First-principles data

HfV4W in F-43m
functional: PBEsol
remark: doubtful
e-ph coupling constant: 1.350

TiTaNbRh in F-43m
functional: r2SCAN
remark: doubtful: two programs disagree under PBEsol
e-ph coupling constant: 0.449

ZrZnGa in C2/m, on the lattice of ZrAuGa
functional: PBEsol
e-ph coupling constant: 0.328
electron mean free path at 300 K: 6.103 nm

IrPtGeSi in Pmn2_1
functional: r2SCAN
e-ph coupling constant: 0.266
electron mean free path at 300 K: 12.07 nm

fcc Ir in Fm-3m, +1.6% uniaxial strain along [110]
functional: PBEsol
e-ph coupling constant: 0.408
electron mean free path at 300 K: 8.791 nm
measured: unstrained Ir (Fm-3m): electron–phonon coupling constant 0.34 (by McMillan's formula, inverted McMillan formula from Tc and the Debye temperature)

IrAl3 in Pm-3n
functional: PBEsol
e-ph coupling constant: 0.180
electron mean free path at 300 K: 22.93 nm

Co4HfNbSi4 in Cmmm
functional: r2SCAN
e-ph coupling constant: 0.225
electron mean free path at 300 K: 9.342 nm

Pt7Cu in Fm-3m
functional: PBEsol
e-ph coupling constant: 0.398
electron mean free path at 300 K: 7.191 nm

ZrAl in Pnma
functional: PBEsol
e-ph coupling constant: 0.349
electron mean free path at 300 K: 5.558 nm

Sc2ZrAgCu2Al3 in Amm2
functional: r2SCAN
e-ph coupling constant: 0.424
electron mean free path at 300 K: 4.583 nm

VMoSi2 in Pmm2, on the lattice of TiMoSi2
functional: PBEsol
e-ph coupling constant: 0.493
electron mean free path at 300 K: 4.247 nm

TaZrCN in Pmm2, on the lattice of HfZrCN
functional: PBEsol
e-ph coupling constant: 0.319
electron mean free path at 300 K: 9.878 nm

InTiZnGa in Pmmm
functional: r2SCAN
e-ph coupling constant: 0.183
electron mean free path at 300 K: 16.92 nm

Ru2CuNi in Pmm2, on the lattice of Ru2PtNi
functional: r2SCAN
e-ph coupling constant: 0.400
electron mean free path at 300 K: 4.557 nm

L12 TaAl3
functional: r2SCAN
e-ph coupling constant: 0.633
electron mean free path at 300 K: 5.483 nm

ZrVNb2N4 in Pmm2, on the lattice of ZrTaNb2N4
functional: r2SCAN
e-ph coupling constant: 0.734
electron mean free path at 300 K: 2.147 nm

half-Heusler MgPtSb
functional: r2SCAN
e-ph coupling constant: 0.400
electron mean free path at 300 K: 10.37 nm

Zr2TaC3 in Immm
functional: r2SCAN
e-ph coupling constant: 0.511
electron mean free path at 300 K: 7.278 nm

TiHfNi in Fmmm, on the lattice of TiTaNi
functional: PBEsol
e-ph coupling constant: 0.504
electron mean free path at 300 K: 2.261 nm

NiAlP in F-43m
functional: r2SCAN
e-ph coupling constant: 0.152
electron mean free path at 300 K: 16.55 nm

Ti3Ir2ZnGa2Al in Amm2
functional: r2SCAN
e-ph coupling constant: 0.699
electron mean free path at 300 K: 2.410 nm

WMoIrPt in Pmmm
functional: r2SCAN
e-ph coupling constant: 0.465
electron mean free path at 300 K: 8.746 nm

W2Ti in Cmmm
functional: r2SCAN
e-ph coupling constant: 0.669
electron mean free path at 300 K: 4.404 nm

Au3In in Pmm2, on the lattice of Au3Ag
functional: r2SCAN
e-ph coupling constant: 0.480
electron mean free path at 300 K: 11.57 nm

LaCo2B2 in Fddd
functional: r2SCAN
e-ph coupling constant: 0.366
electron mean free path at 300 K: 5.321 nm

Au3Cd in Pm-3m
functional: PBEsol
e-ph coupling constant: 0.304
electron mean free path at 300 K: 16.03 nm

C54-TiSi2
functional: PBEsol
e-ph coupling constant: 0.267
electron mean free path at 300 K: 12.53 nm

Mo2W3C5 in Amm2
functional: r2SCAN
e-ph coupling constant: 0.167
electron mean free path at 300 K: 22.55 nm

W2Ru3Ag3 in Amm2, on the lattice of W2Ru3Ir3
functional: PBEsol
e-ph coupling constant: 0.375
electron mean free path at 300 K: 4.909 nm

MnP-type WP
functional: r2SCAN
e-ph coupling constant: 0.480
electron mean free path at 300 K: 4.724 nm
measured: electron–phonon coupling constant 0.453 (single crystal, by McMillan's formula, McMillan formula)

NbTiWSi6 in P2
functional: r2SCAN
e-ph coupling constant: 0.419
electron mean free path at 300 K: 7.476 nm

BaSrGa4 in F-43m
functional: r2SCAN
e-ph coupling constant: 1.155
electron mean free path at 300 K: 3.043 nm